Bi8Te9 (R-3m): calculated and measured properties

Lattice constant c: calculated: r2SCAN+D3(BJ) 105.6 Å; PBE+D3(BJ) 102 Å | lab: 103 Å
Formation energy: calculated: rVV10 -0.202 eV/atom; SevenNet-l3i5+D3(BJ) (machine-learned potential) -0.223 eV/atom; r2SCAN+D3(BJ) -0.238 eV/atom; DFT (LDA) -0.183 eV/atom; rev-vdW-DF2 -0.203 eV/atom; DFT (PBE) -0.212 eV/atom; r2SCAN+rVV10 -0.239 eV/atom; PBE+D3(BJ) -0.206 eV/atom | lab: -286.9 kJ/mol, or -0.1749 eV/atom (formation enthalpy, powder, 298 K, EMF of concentration cells)
Lattice constant a: calculated: r2SCAN+D3(BJ) 4.414 Å; PBE+D3(BJ) 4.411 Å | lab: 4.425 Å (powder XRD); 4.41 Å (diffraction)